Computed values

| Formula | Space group | System | Method | Remark | Result | observed |
|---|---|---|---|---|---|---|
| Sn2BaO3 | C2/c | - | LAK | - | calculated band-gap energy 1.44 eV | - |
| WTi4C4 | I4/m | - | r²SCAN | - | calculated band-gap energy 0.00 eV | - |
| I8BrCl3 | P1 | - | r2SCAN+D3(BJ) | doubtful: it relaxed to a cell whose proportions differ from the given one's by over 8% | E_form -0.40 eV atom⁻¹ | - |
| Heusler SnPd2Hf | Fm-3m | - | HISS+SOC | - | volume per atom 17.5 Å³/atom | - |
| PtSiS | Pca21 | - | GGA-PBEsol | - | lowest ω_opt(Γ) (< 0 if imaginary) 117.0 cm-1; relative permittivity εr (electronic contribution, averaged over directions) 15.07; directionally averaged long-wavelength refractive index 3.882 | - |
| Ga4AsSb3 | P-4m2 | on the lattice of Al4AsSb3 | SCAN0 | - | calculated band-gap energy 1.08 eV | unstrained GaAs0.25Sb0.75 (alloy, F-43m): band gap 0.68 eV (polycrystal, 300 K, optical) |
| ZnZrHf | P63/mmc | - | PET-OMat-S (machine-learned potential) | - | volume per atom 19.8 Å³/atom | - |
| ordered NbGa0.5Al1.5 | R-3m | at the lattice parameters of Hf2GaAl3 | r²SCAN | - | avg. NN distance rNN 2.755 angstrom; ⟨d⟩ from the Nb site to its 16 NNs 3.102 angstrom | - |
| ordered Mg0.25Cd0.25Hg0.5Te | P-42m | - | revTPSS | - | volume per atom 35.1 Å³/atom | - |
| Rb2Sb2STeSe2 | P1 | - | GGA-PBEsol | doubtful: the cell and its end members may not have kept one structure | enthalpy of mixing ΔH_mix from the P1 end members Rb2Sb2SSe3 and Rb2Sb2STe3 6.633 meV/atom | - |
| Co3Fe5 | R32 | - | r²SCAN | - | lowest ω_opt(Γ) (< 0 if imaginary) 140.5 cm-1 | - |
| SnMgBr6 | R-3 | under biaxial strain of -1.5% in the (0001) plane | HISS+SOC | - | volume per atom 27.9 Å³/atom | - |
| ordered CdSe0.6Te0.4 | Imm2 | at the lattice parameters of Hg5Se3Te2 | GGA-PBEsol | - | calculated band-gap energy 0.36 eV | CdSe0.6Te0.4 (hexagonal, P63mc): band gap 1.55 eV (film, optical absorption) |
| Hf2Mo3Pt | R-3m | - | PBEsol+DMFT | - | largest local d moment surviving at long times in the paramagnet 0.091 Bohr magnetons; max. d-shell μ_inst 1.760 Bohr magnetons; quasiparticle mass enhancement 1/Z 1.068 | - |
| Sr2Ba4Te5S | Cm | - | LDA | doubtful: it includes the strain energy of another functional's geometry | E_form -1.93 eV atom⁻¹ | - |
| GaSeF | P21/m | - | r2SCAN+D3(BJ) | - | conduction-band effective mass 0.38 m_0 | - |
| InCd2LiSe2S2 | Fmm2 | - | PET-OMat-S+D3(BJ) (machine-learned potential) | - | E_form -0.78 eV atom⁻¹ | - |
| NbHfSi2C4 | P3m1 | under biaxial strain of -0.75% in the (0001) plane | r²SCAN | without LO-TO splitting | highest-frequency Γ mode without LO–TO splitting 821 cm-1 | - |
| In3AuAs2Te2 | P-4m2 | under 4 GPa | HISS | - | volume per atom 28.5 Å³/atom | - |
| InPtCa2N | P4/mmm | - | PET-OMat-S (machine-learned potential) | - | lowest ω_opt(Γ) (< 0 if imaginary) 24.05 cm-1 | - |
| PdAuAgIn | Pmmm | on the lattice of PdAuCuIn | HSE | - | average DOS within approximately ±0.2 eV of the Fermi level 0.307 states/eV per atom; average Fermi velocity 9.206 10⁵ m/s | - |
| ZrAg2RbKTe4 | P2 | - | HSE | - | calculated band-gap energy 2.03 eV | - |
| PdBaO3 | P6322 | - | GGA-PBEsol | - | c13 62.46 GPa; c33 232.5 GPa; c44 37.93 GPa; Poisson's ratio (Voigt–Reuss–Hill average) 0.333; polycrystalline P-wave velocity 4.866 km/s; isotropic aggregate VS 2.434 km/s | - |
| Nb3HfCN3 | P4mm | - | r²SCAN | - | average DOS within approximately ±0.2 eV of the Fermi level 0.417 states/eV per atom | - |
| Heusler MnCo2Sb | Fm-3m | - | r²SCAN | - | lattice parameter a 5.973 angstrom; ρ 9.180 g cm⁻³; avg. NN distance rNN 2.587 angstrom | - |
| PtBa2 | R-3m | - | MGGAC | - | average DOS within approximately ±0.4 eV of the Fermi level 0.669 states/eV per atom | - |
| IrNb | Cmmm | - | HSE | - | calculated band-gap energy 0.00 eV | IrNb (phase not stated): band gap 0 eV (a metal, no gap) |
| Sn2ScLiO6 | R3 | +2.4% axial strain in the [0001] direction | N12 | - | calculated band-gap energy 2.70 eV | - |
| SrCa2Si | P4/mmm | on the lattice of SrCa2Ga | HSE | - | average DOS within approximately ±0.2 eV of the Fermi level 0.763 states/eV per atom; average Fermi velocity 4.229 10⁵ m/s | - |
| Pb2MgI6 | C2/m | +3% [010] uniaxial strain, lateral dimensions fixed | HSE06+D3(BJ) | - | calculated band-gap energy 3.14 eV | - |
| ScAsS3Se | P1 | on the lattice of GaAsS3Se | r2SCAN+D3(BJ) | - | calculated band-gap energy 1.39 eV | - |
| AgAuCl4 (silver tetrachloroaurate) | C2/c | - | SOGGA11-X | - | calculated band-gap energy 3.79 eV | - |